Simulation summary

At the PBEsol level, LaYMo<sub>2</sub>N<sub>6</sub> in Amm2 (-0.75% equibiaxial strain in (010)) (remark: doubtful) shows a static dielectric constant κ of 26.5.
According to r2SCAN, Li<sub>2</sub>SnO<sub>3</sub> in C2/c has a static dielectric constant κ of 7.1.
According to PBEsol, CuAgB<sub>2</sub>S<sub>2</sub>Se<sub>2</sub> in C2 has a static dielectric constant κ of 10.8.
At the r2SCAN level, SrSc2O4 in Pnma shows a static dielectric constant κ of 18.4.
At the r2SCAN+D4 level, KAgO<sub>2</sub> in C2/c (+0.5% equibiaxial strain in (001)) shows a static dielectric constant κ of 6.1.
At the PBEsol level, BeHF in I2<sub>1</sub>2<sub>1</sub>2<sub>1</sub> shows a static dielectric constant κ of 3.6.
At the r2SCAN level, Cu2SiO3 in Cmc21 (remark: doubtful) shows a static dielectric constant κ of 6.0.
According to r2SCAN, kesterite Li<sub>2</sub>CuPS<sub>4</sub> has a static dielectric constant κ of 7.6.
According to PBEsol, Sr<sub>2</sub>SiF<sub>8</sub> in C2/m has a static dielectric constant κ of 6.5.
According to r2SCAN, 2H-CuAlO<sub>2</sub> (-2.4% equibiaxial strain in (11-20)) has a static dielectric constant κ of 8.9. In experiments on unstrained CuAlO2 (R-3m), the static permittivity is 9.3 (single crystal, in the basal plane, infrared reflectance and fringe fit).
At the r2SCAN+D3(BJ) level, Sr<sub>4</sub>CaO<sub>5</sub> in I4/m shows a static dielectric constant κ of 18.3.
At the PBEsol level, Mg<sub>2</sub>TiGeO<sub>6</sub> in C2/m (cell parameters taken from Mg<sub>2</sub>SiGeO<sub>6</sub>) (remark: doubtful: two programs disagree under PBEsol) shows a static dielectric constant κ of 92.5.
At the r2SCAN level, In<sub>2</sub>Te<sub>5</sub> in I4/m (-4.5% equibiaxial strain in (001), other strain components zero) shows a static dielectric constant κ of 22.5.
According to r2SCAN, BiInO<sub>3</sub> in Pna2<sub>1</sub> has a static dielectric constant κ of 44.3. In the lab, BiInO3 (Pnma) shows a static permittivity of 45 (film, impedance analyser).
At the r2SCAN level, KB<sub>2</sub>BiO<sub>6</sub> in R-3 shows a static dielectric constant κ of 7.9.
According to PBEsol, Li<sub>2</sub>Mg<sub>2</sub>TlGaO<sub>6</sub> in C2 has a static dielectric constant κ of 20.9.